At the WC level, ScTlS2 [R-3m] shows a hole effective mass (harmonic mean over directions) of 0.316 m0. According to HSE06, L12 CrPd3 [Pm-3m] (+2.25% shear strain between [110] and [001]) (remark: not the ground state; without LO-TO splitting) has a highest optical phonon frequency at Γ of 227 cm^-1. According to r2SCAN, ZrNi4Cu [F-43m] has a room-temperature resistivity of 13.9 micro-ohm cm. At the HSEsol level, Ti2Cu3 [C2/m] (in the Ti2Pd3 lattice) shows a density of states within about 0.2 eV of the Fermi energy of 0.607 states/eV per atom. According to GFN1-xTB (tight binding), AlB5P5As [Pm] (uniaxial [010] strain of +2%) has a mean atomic volume of 13.8 Å³ per atom. According to rVV10, ordered Hf0.25Zr0.75I2 [R3m] has a mean atomic volume of 31.3 Å³ per atom. At the PBEsol level, ordered SnS0.2Se0.6Te0.2 [R3m] (uniaxial [0001] strain of +1.5%) shows a lowest q = 0 optical phonon frequency ν_opt (minus sign if imaginary) of 24.86 cm^-1. According to PBEsol, VMo5Ge2 [P-4m2] (in the TiMo5Ge2 lattice) has a calculated band gap E_g of 0.00 eV. According to PBEsol+DMFT, CoNiRu4 [P4/mmm] has a maximum dynamically screened moment of a d shell in the paramagnetic state of 0.407 Bohr magnetons, a maximum instantaneous local moment of a d shell of 1.586 Bohr magnetons and a ratio of the quasiparticle effective mass to the band mass of 1.436. At the LDA level, MAX-phase Mo2GaC (remark: doubtful: it includes the strain energy of another functional's geometry) shows an E − E(R3m) of -2.08 meV/atom. According to HSE12, W2HfSi2C5 [P3m1] has a calculated band gap E_g of 0.00 eV. At the r2SCAN level, Ca4La4IrRu [I4/mmm] (+0.5% biaxial strain parallel to (001)) shows a lowest q = 0 optical phonon frequency ν_opt (minus sign if imaginary) of -47.74 cm^-1. At the rVV10 level, C2BiO3 [C2/m] (-2.4% biaxial strain in the (100) plane, other dimensions held) shows a calculated E_g (direct) of 2.270 eV. At the HSE12s level, ScAuAg [I4mm] shows a calculated band gap E_g of 0.00 eV. According to LDA, Ba2Ca2As2O [I4/mmm] has a calculated band gap E_g of 0.39 eV. According to revPBE0, ordered Rb0.5Na0.25K0.25H [Cmmm] has a calculated band gap E_g of 4.46 eV. At the PBEsol level, ordered Cd0.25Zn0.75Te0.5Se0.5 [Pmm2] shows an electron effective mass of 0.07 m0. At the TASK level, InGa5Sb6 [P3m1] shows a calculated band gap E_g of 0.37 eV. According to HSE06, MnOs2Al3 [Cmmm] (in the MnFe2Al3 lattice) has a calculated band gap E_g of 0.00 eV. At the SCAN+rVV10 level, ordered Si0.5Ge0.5 [P63mc] shows a mean atomic volume of 21.0 Å³ per atom. According to PET-MAD-S 1.6+D3(BJ) (machine-learned potential), WMo2S2Se4 [Cm] has a mean atomic volume of 19.7 Å³ per atom. According to TASK, Gd2AsN [P4/mmm] has a density of states within about 0.2 eV of the Fermi energy of 0.035 states/eV per atom, a spin polarization near the Fermi level of 98.09 % and a largest on-site spin moment of 6.796 Bohr magnetons. At the PET-OMAD-S+D3(BJ) (machine-learned potential) level, SrCaPCl [P3m1] shows a second-order elastic constant C11 of 64.69 GPa, a second-order elastic constant C12 of 23.73 GPa, a second-order elastic constant C13 of 27.63 GPa, a second-order elastic constant C33 of 71.07 GPa and a second-order elastic constant C44 of -0.47 GPa. At the rVV10 level, h-boron nitride [P63/mmc] (under +4.5% shear between [1-100] and [0001]) (remark: doubtful: the differences between the cells may be largely numerical noise or rounding; without LO-TO splitting) shows a highest optical phonon frequency at Γ of 1324 cm^-1. When unstrained BN (hexagonal, AA' stacking, P63/mmc) is measured, the highest zone-centre phonon is 1367 cm⁻¹ (infrared spectroscopy). At the HSE06 level, ordered LaHf0.5Zr0.5NO2 [C2] shows a calculated band gap E_g of 3.44 eV. According to PBEsol, ZrTa3Al2 [Fmm2] (remark: without LO-TO splitting) has a highest optical phonon frequency at Γ of 459 cm^-1. According to GFN1-xTB (tight binding), AlB4P3As2 [R3m] has a second-order elastic constant C13 of 54.84 GPa, a second-order elastic constant C33 of 297.1 GPa, a second-order elastic constant C44 of 56.83 GPa, an isotropic Poisson ratio (VRH) of 0.237, an empirical Vickers hardness estimate of 12.21 GPa and a polycrystalline longitudinal elastic wave velocity v_l of 7.982 km s⁻¹. At the HSE06 level, W4Si3Ge5 [Imm2] shows a density of states within about 0.4 eV of the Fermi energy of 0.108 states/eV per atom. According to HSE06, InBAl3N5 [R3m] has a calculated E_g (direct) of 2.278 eV. According to PBEsol, Ta4Ti2C3 [P3m1] has an E_form of -0.65 eV/atom. At the HSE06 level, ZnIn2ZrN4 [I-4] (remark: without LO-TO splitting) shows a highest optical phonon frequency at Γ of 700 cm^-1. At the AK13 level, half-Heusler NbIrSn (remark: doubtful) shows an average high-frequency dielectric constant of 21.88 and a static refractive index n(0) averaged over directions of 4.677.